Computed values

formula; symmetry; system; functional; remark; calculated band gap E_g [eV]; experimental value
Sc4PtZn; No. 12; -; DFT (LDA); -; 0.0; -
ZrRuN2; No. 166; -; HSE06@PBE; -; 1.7; -
Se; No. 152; +2% biaxial strain in the (0001) plane; DFT (LDA); -; 0.4; unstrained Se (grey (trigonal), P3121): band gap 1.8 eV
Cu2InAlO4; No. 164; -; GW (G0W0 from PBEsol); -; 1.9; -
HgSiS3; -; two-dimensional structure; DFT-HSE06; -; 0.0; -
Ba4Bi2O; I4/mmm; -; HSE06@PBE; -; 1.1; -
Zr2Te3Se; -; two-dimensional structure; DFT (LDA); -; 0.0; -
HfZr4Se10; R-3m; -; DFT-HSE06; -; 0.0; -
CdHgZnTe3; No. 156; -; mBJ; -; 0.9; -
Ge3Si; No. 156; -1.5% uniaxial strain along [0001], other dimensions held; DFT-HSE06; -; 0.5; -
Sr2Ga3Al5; No. 3; -2.4% uniaxial strain along [001]; optB88-vdW; -; 0.0; -
In2Ga2SSe3; No. 156; +1.5% biaxial strain in the (0001) plane; HSE06@PBE; -; 0.9; -
CdSnO2; P4mm; at 1 GPa; r2SCAN+D3(BJ); -; 0.6; -
HfO2; No. 136; on the lattice of IrO2; vdW-DF2; -; 4.1; unstrained HfO2 (amorphous): band gap 5.7 eV (electron energy loss spectroscopy)
InAlGaAs3; Cm; -; HSE06@PBE; -; 0.9; -
MgY2S4; No. 187; -; DFT-HSE06; -; 2.7; MgY2S4 (phase not stated): band gap 2.38 eV (monoclinic)
WO3; No. 221; -3% biaxial strain in the (110) plane, other dimensions held; HSE06@PBE; -; 2.2; WO3 (P21/c): band gap 2.8 eV (n-type)
KNbS3; No. 160; +0.75% uniaxial strain along [0001]; HSE06@PBE; -; 1.5; -
forsterite (Mg2SiO4); Pnma; +1.6% uniaxial strain along [100]; HSE06@PBE; -; 6.7; unstrained Mg2SiO4 (forsterite, Pnma): band gap 8.7 eV (300 K, normal-incidence specular reflectance)
MgZnO2; No. 6; -; DFT-PBEsol; -; 1.7; Mg0.5Zn0.5O (alloy): band gap 4.5 eV (film, metastable solid solution)
cubic VC; -; -; PBE+SOC; -; 0.0; band gap 0 eV (NaCl type, a metal, no gap)
HgSe; No. 216; on the lattice of HgS; B3PW91; -; 0.5; unstrained HgSe (F-43m): band gap 0.0 eV (zero-gap material)
Fe3CoMn3; No. 8; -1% biaxial strain in the (100) plane; DFT (LDA); doubtful; 0.0; -
Si2CN4; No. 41; +2.4% biaxial strain in the (001) plane, other dimensions held; HSE06@PBE; -; 5.7; -
K2ClBr; No. 166; +1% biaxial strain in the (0001) plane; GW (G0W0 from PBE); -; 7.3; -
cassiterite (SnO2); -; +1.5% uniaxial strain along [100]; DFT-PBEsol; -; 1.0; unstrained SnO2 (rutile, P42/mnm): band gap 3.54 eV (298 K, direct)
HfTiO4; Cmmm; -; HSEsol; -; 3.7; HfTiO4 (orthorhombic, Pbcn): optical gap 3.42 eV (film, annealed, indirect allowed transition, XPS Hf:Ti 0.38:0.62, optical absorption)
AlB7N8; No. 35; -; PBE+D3(BJ); -; 4.0; -
YNbO4; No. 115; at 16 GPa; DFT-PBEsol; -; 1.6; YNbO4 (monoclinic fergusonite, C2/c) at ambient pressure: band gap 4.56 eV (powder, 300 K, diffuse reflectance)
Ta3As5; No. 47; -; revTPSS; -; 0.0; -
InSe; -; sheet; HSE06@PBE; -; 2.0; -
CsKTeCl6; No. 216; -; DFT-PBEsol; -; 2.6; -